Compound & Space group & Case & Functional & Result & observed \\
\hline
chalcopyrite GaAlAs2 & I-42d & - & r2SCANh & calculated lowest direct band-gap energy E$_{dir}$ 2.232 eV & - \\
Be2 S1 Se4 Zn3 & No. 160 & - & HSE06 hybrid DFT & calculated lowest direct band-gap energy E$_{dir}$ 3.070 eV & - \\
Ga1 In5 P4 Sb2 & No. 21 & -0.5% uniaxial deformation along [010] & B1WC & calculated lowest direct band-gap energy E$_{dir}$ 0.627 eV & - \\
Ag1 Cd2 In1 S4 & No. 121 & under 3 GPa & HSE06 hybrid DFT & calculated lowest direct band-gap energy E$_{dir}$ 1.834 eV & - \\
In1 N3 Sc2 & No. 71 & biaxial ε$_{∥}$ = +1.6%, (010) plane & r2SCAN meta-GGA & calculated lowest direct band-gap energy E$_{dir}$ 1.947 eV & - \\
cubic zirconium(IV) nitride & - & - & HSE06 hybrid DFT & calculated lowest direct band-gap energy E$_{dir}$ 1.582 eV & band gap 1.6 eV (cubic (c-Zr3N4)) \\
BaWSe4 & I41/amd & +2% biaxial strain in the (001) plane & DD-RSH-CAM & calculated lowest direct band-gap energy E$_{dir}$ 2.404 eV & - \\
CaC$_{2}$ (calcium acetylide) & No. 15 & in the unit cell of SrC$_{2}$ & SCAN & calculated lowest direct band-gap energy E$_{dir}$ 3.352 eV & - \\
B1 C1 Rb1 & No. 194 & - & r2SCAN meta-GGA & calculated lowest direct band-gap energy E$_{dir}$ 0.731 eV & - \\
Ge2 Sr1 Te3 & No. 164 & - & GW (G0W0 from PBE) & calculated lowest direct band-gap energy E$_{dir}$ 1.475 eV & - \\
Al2 B1 In1 P4 & No. 38 & - & HISS+SOC & calculated lowest direct band-gap energy E$_{dir}$ 1.595 eV & - \\
Si3GeC6 & Cm & +1.5% biaxial strain in the (100) plane, other dimensions held & HSE06 hybrid DFT & calculated lowest direct band-gap energy E$_{dir}$ 1.942 eV; strain-induced change in total energy 7.684 meV per atom; average in-plane stress (σ$_{xx}$ + σ$_{yy}$)/2 (tensile > 0) 7.914 GPa & - \\
Ba2 O6 Sr1 W1 & No. 148 & - & r2SCAN meta-GGA & calculated lowest direct band-gap energy E$_{dir}$ 3.475 eV & - \\
PbO & Pmn21 & on the lattice of SnO & HSE06 hybrid DFT & calculated lowest direct band-gap energy E$_{dir}$ 2.659 eV & unstrained PbO (P4/nmm): smallest direct gap 2.84 eV (300 K, optical absorption) \\
Ca1 Se5 Zn4 & No. 119 & - & r2SCAN+rVV10 & calculated lowest direct band-gap energy E$_{dir}$ 1.902 eV & - \\
Bi1 K1 O6 Ti2 & No. 99 & - & vdW-DF3-opt1 & calculated lowest direct band-gap energy E$_{dir}$ 2.344 eV & K0.5Bi0.5TiO3 (alloy, P4mm): optical gap 3.01 eV (ceramic, direct-gap Tauc plot, UV-visible Tauc plot) \\